Calculated properties

## Li2SiTeSe2 (Cmc21, no. 36)
HSE06+D3 results
E_form: -0.87 eV/atom

## Li6Sn8SbBr24 (C2/c), (111) surface
DFT-r2SCAN results
remark: perhaps lowered by a distortion
surface formation energy: 0.07 J m-2

## Rb8Mo3O12(AsO4) (P-1)
DFT-r2SCAN results
E_form: -2.09 eV/atom

## Sr3Sc2N4 (C2/c, no. 15), neutral N vacancy
DFT-r2SCAN results
total magnetic moment change ΔM upon vacancy formation: 1 μ_B

## zinc-blende gallium arsenide (F-43m, no. 216), (110) surface
r²SCAN+rVV10 results
IP: 5.16 eV
experimental value: ionisation energy = 5.47 eV ((110) face)

## CsGaTi2O6 (Immm, no. 71)
r²SCAN+rVV10 results
E_form: -2.88 eV/atom

## Zr3C2Bi2 (R-3m), (0001) surface
DFT-r2SCAN results
remark: on (0001), nearest to Bi
energy barrier for dissociating gaseous H2 on the surface (r²SCAN): 2.61 eV
r2SCAN transition-state energy for H2 dissociation: 2.61 eV

## Ga23Si2As12P11 (Cm, no. 8), (11-4) surface
DFT-r2SCAN results
surface formation energy: 0.81 J m-2